| compound | space group | system | experiment | functional | remark | result |
|---|---|---|---|---|---|---|
| SnSi₂CGe₂ | Imm2, orthorhombic | - | - | PET-MAD-S 1.6 (machine-learned potential) | - | bulk modulus 92 GPa |
| ordered TiSi₀.₅Ge₀.₅ | Pmmm, orthorhombic | Al atom occupying a Ge lattice site, 1 in every 8, with -1.2% equibiaxial strain parallel to (100) in the ordered crystal's frame | - | LDA | - | density of states within about 0.4 eV of the Fermi level 0.676 states/eV per atom |
| ZnSiSb2 | P3m1 | (11-20) surface, 4.3 Å film | - | PBE | - | surface energy 0.3 J/m² |
| ordered Si₀.₅Ge₀.₅ | Cm, monoclinic | S atom occupying a Ge lattice site (site 5 of 5), site fraction 1/15 | - | PBEsol | - | theoretical gap between filled and empty levels 0.000 eV |
| MoWN | I4̄m2, tetragonal | (1 0 0) facet, 4.2 Å thick | - | PBEsol | - | surface energy 2.2 J/m² |
| Mn4CoNiCu2Sb4 | I-42m | - | - | MACE-MPA-0 (machine-learned potential) | - | shear modulus (Hill average) 42.03 GPa; Young's modulus (Hill average) 107.8 GPa; highest zone-centre vibration of the computed cell 220.2 cm⁻¹; energy of mixing from Mn2CoCuSb2 and Mn2NiCuSb2 in the P-4m2 structure -2.180 meV/atom |
| zinc-blende BP | F-43m | (110) surface, 19.2 Å film | - | PBE | doubtful: it includes the strain energy of another functional's geometry | surface energy 2.0 J/m² |
| Si₂GeC | P4̄m2, tetragonal | - | - | PBEsol | doubtful: the cell and its end members may not have kept one structure | energy of mixing from SiC and SiGe in the F-43m structure 410.4 meV/atom |
| AlInCdO₄ | R3m, rhombohedral | (112̄0) facet, 8.4 Å thick | - | PBE | - | electron affinity 4.7 eV |
| ZnTe | F4̄3m, cubic | (1 1 0) facet, 15.0 Å thick | bulk ZnTe (F-43m): band gap 2.28 eV (298 K) | HSE06@PBE | - | theoretical band gap 2.5 eV |
| ordered AlSe₀.₅S₀.₅ | - | free-standing 2D crystal | - | HSE06 | doubtful | electron affinity 3.7 eV |
| Ca₂Rb₂Cs₃As₃ | Imm2, orthorhombic | - | - | PBE | - | mean distance from Cs to its 11 nearest neighbours 3.834 Å |
| ordered InTe₀.₅Se₀.₅ | C2/m, monoclinic | free-standing 2D crystal, 2 layers thick | - | HSE06@PBE | - | theoretical band gap 1.6 eV |
| ordered Zr₀.₅Ti₀.₅Si | Pmn2₁, orthorhombic | - | - | r2SCAN | - | density of states within about 0.2 eV of the Fermi level 0.266 states/eV per atom |
| NiO | R3̄m, rhombohedral | Au atom occupying a Ni lattice site, site fraction 1/14 | - | PBE+U | - | net spin moment of the cell 1 μB; largest spin moment on one atom 1.645 μB |
| GaI₃O₉ | P6₃, hexagonal | - | volume 14.56 Å³/atom (290 K, diffraction) | SevenNet-l3i5 (machine-learned potential) | - | volume 15 Å³ per atom |